Calculated properties

Formula, Space group, measured, Functional, Remark, Result
tetragonal PbTiO2Te, No. 107, -, PBEsol, -, energy of formation -1.58 eV/atom
wurtzite gallium antimonide, -, "GaSb (P63mc): band gap 0.84 eV (nanostructure, monochromated valence EELS onset)", B3LYP, "doubtful: the run may have ended in a false, metastable or unconverged electronic or spin state", computed band gap 0.35 eV